Simulation summary

1. KB2NbO6 [R-3, rhombohedral]: DFT (PBEsol) single-crystal elastic constant C33 39.38 GPa, single-crystal elastic constant C44 12.50 GPa, polycrystalline Poisson's ratio ν (Hill average) 0.240
2. CoAgSeS [Cm, monoclinic]: HSE06 hybrid DFT E_form -0.39 eV atom⁻¹
3. CuZnAu4Cd2Ba2 [C222, orthorhombic]: r2SCAN meta-GGA (remark: doubtful) density of electronic states g(E) within roughly 0.2 eV on either side of the Fermi level 0.363 states/eV per atom
4. MgAuCu2 [I-4m2]: PET-OMAD-S (machine-learned potential) E_form -0.21 eV atom⁻¹
5. SbNO [Cc, monoclinic], +0.5% biaxial strain in the (001) plane: BEEF-vdW wavenumber of the lowest-lying optical phonon at the Brillouin zone centre (negative if imaginary) 128.3 cm^-1
6. AlAgCu4 [F-43m]: r2SCAN meta-GGA wavenumber of the lowest-lying optical phonon at the Brillouin zone centre (negative if imaginary) 66.96 cm^-1
7. ZnMg5O6 [P-6m2, hexagonal]: DFT (PBEsol) calculated smallest direct gap 2.831 eV
8. V4CrFe3 [C2]: DFT (PBEsol) density of electronic states g(E) within roughly 0.4 eV on either side of the Fermi level 1.113 states/eV per atom, G_H 104.9 GPa, VRH Young's modulus 276.0 GPa, highest zone-center phonon frequency of the computed cell 337.5 cm^-1, polycrystalline Poisson's ratio ν (Hill average) 0.316, longitudinal wave velocity of the polycrystalline aggregate 7.127 km s⁻¹
9. ZnCd3Te2S2 [Pmm2, orthorhombic]: TASK orientationally averaged effective hole mass (harmonic average) 0.349 m0
10. NaCl-type SrO, +1.2% shear strain between [001] and [110]: r2SCAN meta-GGA E_strain 0.449 meV per atom, τ_shear 0.658 GPa
11. NbFePbSrO6 [F-43m, cubic]: r2SCAN meta-GGA (remark: not the ground state; doubtful: two programs disagree under PBEsol) maximum site-projected spin moment 4.071 Bohr magnetons, ΔE_mix vs. Fm-3m Sr2FeNbO6 and Fm-3m Pb2FeNbO6 -0.674 meV per atom
12. YRu2GeSi [I4mm]: HSE06 hybrid DFT wavenumber of the lowest-lying optical phonon at the Brillouin zone centre (negative if imaginary) 129.7 cm^-1
13. TiAs [P63/mmc], +1.5% uniaxial strain along [11-20]: DFT (PBEsol) density of electronic states g(E) within roughly 0.2 eV on either side of the Fermi level 0.432 states/eV per atom, E_strain 1.719 meV per atom, uniaxial stress (+ tensile, − compressive) 2.150 GPa
14. tetragonal GeO2, +1% biaxial strain in the (110) plane: DFT-LDA E_strain 3.678 meV per atom, average in-plane normal stress (+ tensile, − compressive) 6.110 GPa
15. Ge3TeSe8 [R-3m]: rVV10 volume per atom 25.0 A^3/atom
16. In2Ga3NAs4 [R3m], +2% biaxial strain in the (0001) plane: PET-OMat-S (machine-learned potential) wavenumber of the lowest-lying optical phonon at the Brillouin zone centre (negative if imaginary) 33.94 cm^-1
17. LiSeSbS [Pm, monoclinic]: DFT (PBEsol) crystallographic density D_x 4.514 g/cc, ⟨d_NN⟩ 2.550 angstrom, lattice parameter a 3.970 angstrom, cell length b 3.968 angstrom, c-axis lattice parameter 5.598 angstrom, lattice angle β of the conventional cell 90.49 deg
18. RuWTa2 [Fm-3m, cubic]: LDA (VWN) (remark: doubtful) density of electronic states g(E) within roughly 0.2 eV on either side of the Fermi level 0.490 states/eV per atom, mean Fermi velocity ⟨v_F⟩ 3.206 10⁵ m/s
19. ZnAg2Cl4 [I-42m, tetragonal]: DFT (PBEsol) orientationally averaged effective hole mass (harmonic average) 1.191 m0, G_H 3.25 GPa, VRH Young's modulus 8.99 GPa, single-crystal elastic constant C11 14.60 GPa, single-crystal elastic constant C12 10.25 GPa
20. antiperovskite Na3SeH: HSE06 hybrid DFT volume per atom 18.4 A^3/atom
21. Al2GaW [I4/mmm, tetragonal]: r²SCAN+SOC density of electronic states g(E) within roughly 0.2 eV on either side of the Fermi level 0.606 states/eV per atom, mean Fermi velocity ⟨v_F⟩ 3.899 10⁵ m/s
22. Li6KAsO6 [R-3m, rhombohedral]: r²SCAN+rVV10 calculated smallest direct gap 3.649 eV
23. w-BN [P63mc, hexagonal]: r²SCAN+D4 volume per atom 5.9 A^3/atom; vs expt.: BN (F-43m): volume = 5.91 Å³/atom (diffraction)
24. InBSb2 [P-4m2, tetragonal], -1% uniaxial strain along [100]: TM volume per atom 25.0 A^3/atom
25. Mg2CdTe3 [Cc, monoclinic]: r2SCAN meta-GGA mean bond length at the Mg site for 4-fold coordination 2.798 angstrom
26. MgHgZn3Te5 [R3m]: HSEsol calculated smallest direct gap 1.206 eV
27. CoGe2 [Fm-3m, cubic]: r2SCAN meta-GGA highest zone-center phonon frequency of the computed cell 245.3 cm^-1
28. CoCsO2 [P4/nmm, tetragonal]: r²SCAN+SOC (remark: not the ground state; doubtful) orientationally averaged effective hole mass (harmonic average) 1.713 m0
29. CuNiZrSi2 [I-4m2, tetragonal], -1.2% uniaxial strain along [100]: SOGGA calculated electronic band gap 0.00 eV
30. Pb3ZnS2Se2 [Pmm2, orthorhombic]: r2SCAN meta-GGA (remark: doubtful) orientationally averaged effective hole mass (harmonic average) 0.248 m0
31. AgRbCsSb [P21/m, monoclinic]: DFT (PBEsol) orientationally averaged effective hole mass (harmonic average) 1.610 m0, G_H 7.22 GPa, VRH Young's modulus 18.90 GPa, polycrystalline Poisson's ratio ν (Hill average) 0.309, longitudinal wave velocity of the polycrystalline aggregate 2.317 km s⁻¹
32. InZnSc [F-43m, cubic]: WC density of electronic states g(E) within roughly 0.2 eV on either side of the Fermi level 0.238 states/eV per atom, mean Fermi velocity ⟨v_F⟩ 3.880 10⁵ m/s